We ran HSE06@PBE on Au2TeO3 (space group Pma2) and found that its calculated bandgap is 1.5 eV. When Al3GaBi4 (space group P-43m) (+1% biaxial strain in the (001) plane, other dimensions held) is calculated with HSEsol, the calculated bandgap is 0.2 eV. We ran HSE06@PBE on a two-dimensional crystal of WMoSe4 (tungsten molybdenum selenide) (-1.6% in-plane biaxial strain) and found that its calculated bandgap is 2.0 eV. We ran r2SCAN+rVV10 on In2SbF (space group #187) (4 GPa) and found that its calculated bandgap is 0.0 eV. When Na2KPS4 (space group #121) is calculated with HSE06@PBE, the calculated bandgap is 3.8 eV. When Al3B5N8 (space group Pm) (at 2 GPa) is calculated with HSE06@PBE, the calculated bandgap is 2.7 eV. We ran HSEsol on MoSSe (space group P-6m2) (-0.5% uniaxial strain along [11-20]) and found that its calculated bandgap is 1.2 eV. As measured, MoSSe (Janus 1H monolayer, P3m1) has an optical gap of 1.75 eV (monolayer, 77 K, photoluminescence). When rorisite (CaFCl) (space group #129) is calculated with GLLB-SC, the calculated bandgap is 9.7 eV. We ran HSE06@PBE on SnZrO3 (tin zirconium oxide) (space group #221) and found that its calculated bandgap is 2.7 eV. When tetragonal ZrOS (space group P4/nmm) is calculated with PBE0, the calculated bandgap is 2.2 eV. When wurtzite indium monoantimonide is calculated with r2SCAN+D3(BJ), the calculated bandgap is 0.2 eV. In the lab, InSb (zincblende, F-43m) shows a band gap of 0.18 eV (298 K). We ran hybrid DFT (HSE06) on a sheet of Sb4S3Se3 and found that its calculated bandgap is 0.9 eV.